* orthorhombic PtPdSi (space group No. 38), ε_[100] = +1.5%, uniaxial: r²SCAN volume per atom 14.4 A^3/atom
* alpha-CO, ε_[001] = -1.2%, uniaxial: r2SCAN+D4 (remark: doubtful: the cell may not be fully relaxed) volume per atom 20.3 A^3/atom
* triclinic KAgHgS₂ (space group No. 2): SevenNet-0 (machine-learned potential) volume per atom 28.6 A^3/atom
* TaMo15 (space group Pm-3m), +0.5% biaxial strain in the (001) plane: r²SCAN volume per atom 15.9 A^3/atom
* rhombohedral BiInTe₃ (space group No. 160): r2SCAN+D3(BJ) volume per atom 33.2 A^3/atom
* Sb2Ga2SSe5 (space group P-3m1), +0.5% uniaxial strain along [11-20]: r2SCAN+D3(BJ) volume per atom 23.7 A^3/atom
* triclinic C₁₁H₁₇NO₃ (space group No. 1), pressurized to 2 GPa: r2SCAN+D3(BJ) volume per atom 7.4 A^3/atom; vs measured: C11H17NO3 (P1) at ambient pressure: volume = 8.79 Å³/atom (150 K, diffraction)
* orthorhombic CuSn₂Te₃ (space group No. 71): GGA-PBEsol volume per atom 26.6 A^3/atom